DFT results

Calculations on rhombohedral Ge2O6SnTi (R3m, #160) with DFT-PBE yield a volume of 13.4 Å³ per atom. Experimentally, O2Zr (Pca21) at ambient pressure has a volume of 11.28 Å³/atom (diffraction). Calculations on orthorhombic O2Zr (Pca21, #29) (at 7.5 GPa) with DFT (r2SCAN) yield a volume of 11.0 Å³ per atom. Measurements on Nb2O5 (C2/c) find a volume of 11.91 Å³/atom (diffraction). With MACE-MPA-0 (machine-learned potential), we obtain for tetragonal Nb2O5 (I4/mmm, #139) a volume of 19.4 Å³ per atom. With DFT-PBE, we obtain for tetragonal Hg5Se4Te (I-4m2, #119) a volume of 32.0 Å³ per atom.